formula; space group; case; functional; result; measured
ordered CuBS0.5TeSe0.5; C2; -; TPSSh; calculated smallest direct gap 1.511 eV; -
Rb2CaZnF6; Fm-3m; -; AM05; calculated smallest direct gap 5.908 eV; -
NaLaHfO4; P4/nmm; -; evGW0@r2SCAN; calculated smallest direct gap 5.493 eV; -
Na2ScSbS4; P2/m; lattice fixed to that of Na2ScSbSe4; DD-r2SCANH; calculated smallest direct gap 2.476 eV; -
Rb2HfIBr5; I4mm; +2.25% [110]/[001] shear strain; r2SCAN0; calculated smallest direct gap 4.719 eV; -
CoSb2-type IrN2; -; -; r2SCAN; calculated smallest direct gap 1.106 eV; -
tetragonal SiS2; I-42d; +1.6% biaxial strain in the (001) plane, other dimensions held; PBE0-1/3; "calculated smallest direct gap 5.830 eV; energy relative to the unstrained cell 1.599 meV/atom; mean in-plane stress, positive in tension 0.857 GPa"; -
HfGeO4; Pmmm; -; mBEEF; calculated smallest direct gap 1.817 eV; -
ordered AlAs0.25Sb0.75; Pmm2; -; LAK; calculated smallest direct gap 1.411 eV; -
PbTiF6; Fm-3m; -; PBEsol; calculated smallest direct gap 3.873 eV; -
NSe2O; P-1; -; rVV10; calculated smallest direct gap 1.124 eV; -
CsYO2; R-3m; -; HSE06; calculated smallest direct gap 4.167 eV; -
2H-GaS; -; +1.12% [1-100]/[11-20] shear strain; PBE0-1/3; calculated smallest direct gap 4.083 eV; unstrained GaS (P63/mmc): smallest direct gap 2.92 eV (modulated reflectance at room temperature)
Sr2CN2O; R-3m; -; r2SCAN50; calculated smallest direct gap 7.936 eV; -
Cs2H2FCl3; Fmm2; +1.2% uniaxial strain parallel to [100]; M06-SX; calculated smallest direct gap 6.100 eV; -
Ba4PBiO; I4mm; -; HSE06; calculated smallest direct gap 1.118 eV; -
YScIn2N4; Pmm2; -1% uniaxial strain parallel to [001]; DD-RSH-CAM; calculated smallest direct gap 2.677 eV; -
AlBAs2; R3m; -2% uniaxial strain parallel to [1-100]; CAM-B3LYP; "calculated smallest direct gap 4.472 eV; energy relative to the unstrained cell 4.884 meV/atom; uniaxial stress, positive in tension -3.544 GPa"; -
Mg3Sn3Zn2O8; P4mm; -; HSE06; "calculated smallest direct gap 2.675 eV; hole mass (harmonic mean over directions) 1.925 m_e"; -
MgHgSe2; R3m; -; HSE06; calculated smallest direct gap 1.117 eV; -
RbNaLiP; R3m; -; HSE12s; calculated smallest direct gap 0.619 eV; -
SnSi2Ge3; I-4m2; uniaxial strain ∥ [001]: +2%, transverse dimensions constant; HSE06; calculated smallest direct gap 0.839 eV; -
CdHg3TeSe3; Cm; -; HSE06; calculated smallest direct gap 0.213 eV; -
MgIn2Se4; I-4; -; HSE06; calculated smallest direct gap 2.345 eV; -
HgMoO4; C2/c; +2.4% uniaxial strain parallel to [100]; PBEsol; calculated smallest direct gap 2.271 eV; -
ordered Mg0.8Zn0.2S; R3m; lattice fixed to that of Mg4ZnSe5; DD-RSH-CAM+SOC; calculated smallest direct gap 4.121 eV; -
MgZrN2; R-3m; -; GW (G₀W₀@r2SCAN); calculated smallest direct gap 3.012 eV; -
ordered Zn0.5Cd0.5SnP1.5As0.5; P1; -; HSE06; calculated smallest direct gap 1.158 eV; -
Na2PbCdCl6; R3; -; PBEsol+D3; calculated smallest direct gap 3.652 eV; -
Ca2LaTaO6; C2/m; +1.12% [100]/[010] shear strain; OFR2; calculated smallest direct gap 3.672 eV; -
CdInAlSe3Te; P1; -; vdW-DF3-opt2; calculated smallest direct gap 1.041 eV; -
tetragonal perovskite BaPbO3; -; -2% biaxial strain parallel to (100); HSE06; calculated smallest direct gap 0.425 eV; -